Calculated properties

[r2SCAN meta-GGA] ZrTiAs (space group I4/mmm): density of states within about 0.4 eV of the Fermi level = 0.563 states/eV per atom
[DFT-LDA] Pt2AuIn (space group P4/mmm): density of states within about 0.2 eV of the Fermi level = 0.173 states/eV per atom, mean Fermi velocity = 5.117 10⁵ m/s
[SCAN] Cu3Ga2Al (space group P4/mmm): volume = 13.1 Å³ per atom
[DFT (PBEsol)] Na2TaBiO6 (space group R3), biaxially strained by +0.8% in the (0001) plane: volume = 12.6 Å³ per atom
[vdW-DF] Ta3InC (space group Cmcm): theoretical band gap = 0.00 eV
[HSE06 hybrid DFT] Al2BPAs2 (space group P3m1), at 9 gigapascals: theoretical band gap = 1.14 eV
[PET-OMat-S (machine-learned potential)] CoPd5 (space group P-62m), biaxially strained by +1.5% in the (10-10) plane: volume = 15.0 Å³ per atom
[HSE12s] CaMg3Se4 (space group Cm): theoretical smallest direct gap = 3.552 eV
[r2SCAN+SOC] Y6BiO12 (space group R-3), biaxially strained by -4.5% in the (11-20) plane: theoretical band gap = 0.00 eV
[DFT (PBEsol)] Nb6AlBi (space group Pm-3), at the lattice parameters of Nb6InBi: density of states within about 0.2 eV of the Fermi level = 1.347 states/eV per atom
[HSE06 hybrid DFT] PdNiCu4 (space group P4/mmm): bulk modulus = 147 GPa
[r2SCAN meta-GGA] IrSbTe (space group P213): lattice constant a = 6.448 Å, density = 10.94 g/cm³, mean distance to the nearest neighbour = 2.667 Å [experimental value: a = 6.397 Å (pyrite type, 298 K, ordered), density = 11.2 g/cm³ (pyrite type, 298 K, ordered, X-ray density)]
[HSE06 hybrid DFT] In3Ga2P3As2 (space group R3m): formation energy = -0.36 eV per atom
[DFT-LDA] K3AuO2 (space group Ibam) (remark: doubtful: the cell is unstable against strain in DFT): shear modulus (Hill average) = 17.56 GPa, Young's modulus (Hill average) = 46.74 GPa, Poisson's ratio (Hill average) = 0.331, longitudinal speed of sound in a polycrystal = 3.686 km/s, transverse speed of sound in a polycrystal = 1.854 km/s, elastic Debye temperature = 233.0 K
[DFT (PBEsol)] CaLa2InS (space group P4/mmm): density of states within about 0.2 eV of the Fermi level = 0.595 states/eV per atom, shear modulus (Hill average) = 28.36 GPa, Young's modulus (Hill average) = 71.82 GPa, elastic constant C11 = 141.1 GPa, elastic constant C12 = 9.27 GPa, elastic constant C13 = 14.18 GPa
[r2SCAN meta-GGA] Ba4O3F (space group Pm-3m): volume = 21.1 Å³ per atom
[DFT (PBEsol)] V2Mn3Al (space group Cmmm) (remark: doubtful): volume = 11.7 Å³ per atom
[DFT-LDA] ZnAlSbTe (space group R3m): hole mass (harmonic mean over directions) = 0.185 m_e
[HSE06 hybrid DFT] ScTiP2 (space group R-3m): volume = 16.7 Å³ per atom
[DFT-LDA] Co2FeSi (space group Fm-3m), -3.6% uniaxial strain along [001], other dimensions held: density of states within about 0.2 eV of the Fermi level = 1.357 states/eV per atom, mean Fermi velocity = 1.976 10⁵ m/s, spin polarisation near the Fermi level = -67.69 %, largest spin moment on one atom = 2.390 μB, energy relative to the unstrained cell = 12.35 meV/atom, uniaxial stress, positive in tension = -11.10 GPa [experimental value: unstrained Co2FeSi (L2_1 full Heusler, Fm-3m): ordered moment = 2.6 μB (for Fe, 300 K, XMCD at L2)]
[HSE06 hybrid DFT] ZrNbAl4 (space group F-43m): density of states within about 0.4 eV of the Fermi level = 0.365 states/eV per atom
[DFT (PBEsol)] L12 NbCo3: lowest optical phonon at the zone centre (negative if imaginary) = 191.9 cm⁻¹
[r2SCAN meta-GGA] BaMg2Pt (space group R3m): volume = 28.4 Å³ per atom
[DFT (PBEsol)] Cd2GeSe4 (space group I-42m), biaxially strained by +2.4% in the (001) plane: static dielectric constant = 10.7
[MACE-MPA-0 (machine-learned potential)] Cs2TaOBr5 (space group I4mm): highest zone-centre vibration of the computed cell = 935.2 cm⁻¹
[DFT (PBEsol)] Y2CoZnC (space group P4/mmm): formation energy = -0.40 eV per atom
[MVS] MoNi (space group Pmma): theoretical band gap = 0.00 eV
[PET-OMat-S (machine-learned potential)] Y2Fe4Si3Ge (space group Amm2): volume = 15.2 Å³ per atom
[r2SCAN meta-GGA] BaAsF (space group Cmcm), biaxially strained by -1% in the (001) plane: volume = 23.6 Å³ per atom
[TASK] Ba3B2Sn3O12 (space group P-62m): theoretical smallest direct gap = 4.327 eV
[WC] Ca2MgTe3 (space group P-3m1): theoretical band gap = 1.52 eV
[DFT (PBEsol)] SrN3I (space group P21/m): lowest optical phonon at the zone centre (negative if imaginary) = 55.41 cm⁻¹, mean electronic relative permittivity = 3.957, long-wavelength refractive index (mean over directions) = 1.989